{"compound": "HgBi2TiO6", "space_group": "P4mm", "method": "DFT (LDA)", "average electron effective mass [m_e]": 0.59}
{"compound": "VNiRbF₆", "space_group": "Imma", "method": "PBE+U", "cell volume per atom [Å^3/atom]": 15.9}
{"compound": "wurtzite GaN", "space_group": "P63mc", "method": "GW (G0W0@PBE)", "theoretical minimum direct energy gap [eV]": 2.742, "experiment": "band gap = 3.39 eV (2H, 300 K)"}
{"compound": "GeGa₂Te₄", "space_group": "R3̄m", "method": "PET-MAD-S 1.6 (machine-learned potential)", "heat of formation [eV/atom]": -0.03}
{"compound": "B2 cesium auride", "method": "DFT (r2SCAN)", "cell volume per atom [Å^3/atom]": 39.2, "experiment": "volume = 38.60 Å³/atom (293 K, diffraction)"}
{"compound": "MoReS4", "system": "sheet, +3% biaxial strain in its plane", "method": "DFT (PBEsol)", "electron work function [eV]": 4.49}
{"compound": "scandium aluminate", "space_group": "R3m", "method": "DFT (PBE)", "hole effective mass m_h* harmonically averaged over directions [m_e]": 0.909}
{"compound": "Ge2Si3C3Sn2", "space_group": "P3m1", "method": "rVV10", "cell length a [angstrom]": 3.317, "length of lattice vector c [angstrom]": 18.10, "crystallographic density D_x [g/cc]": 4.843, "average nearest-neighbor distance ⟨d_NN⟩ [angstrom]": 2.135}
{"compound": "Ni₂RuSi₆", "space_group": "I4/mmm", "method": "PET-OMat-S (machine-learned potential)", "bulk elastic modulus [GPa]": 155}
{"compound": "Ni₃PdCo₃", "space_group": "R3", "method": "DFT (PBEsol)", "cell volume per atom [Å^3/atom]": 11.0}
{"compound": "Ga₃YO₆", "space_group": "R3", "system": "-3% (0001) biaxial strain", "method": "DFT (PBEsol)", "remark": "doubtful: it includes the strain energy of another functional's geometry", "ΔE vs. the undeformed cell [meV atom⁻¹]": 8.259}
{"compound": "TaSbS5", "space_group": "I4mm", "method": "DFT (PBE)", "crystallographic density D_x [g/cc]": 2.933, "average nearest-neighbor distance ⟨d_NN⟩ [angstrom]": 2.372, "cell length a [angstrom]": 6.151, "avg. NN distance at the Sb site (5 neighbors) [angstrom]": 2.927}